DFT results

1. Lu2Si2O7 [C2/m], +1.5% biaxial strain in the (100) plane: r²SCAN average volume per atom 13 Å³ per atom; vs measured: unstrained Lu2Si2O7 (C2/m): volume = 12.51 Å³/atom (293 K, diffraction)
2. Ti2AgAl3 [Cmmm], -0.75% biaxial strain in the (010) plane: PET-OMat-S (machine-learned potential) average volume per atom 16 Å³ per atom
3. Hg4BeSe2Te3 [Imm2]: PET-OMat-S (machine-learned potential) bulk modulus 41 GPa
4. Y3Sb2S [P-3m1]: PBEsol ΔHf -1.5 eV per atom
5. NbRhSn [F-43m]: revM06 theoretical smallest valence-to-conduction band gap at the same k-point 3.066 eV
6. Cs2SrPbBi2 [P-4m2]: SevenNet-l3i5 (machine-learned potential) (remark: doubtful: it relaxed to a cell whose proportions differ from the given one's by over 8%) c11 15.40 GPa, c12 7.71 GPa, c13 8.28 GPa, c33 21.12 GPa, c44 0.19 GPa
7. Ni2AgSn [Cmcm]: LDA DOS within ~0.2 eV of EF 0.553 states/eV per atom
8. cubic Mg2Ge: r²SCAN G_Hill 50.13 GPa, isotropic Young's modulus in the Voigt–Reuss–Hill (VRH) scheme 116.1 GPa, c11 125.3 GPa, c12 22.33 GPa, c44 49.25 GPa; vs measured: shear modulus = 46.9 GPa (single crystal, isotropic average of measured single-crystal elastic constants), C11 = 117.9 GPa (sound velocities), C12 = 23 GPa (sound velocities), C44 = 46.5 GPa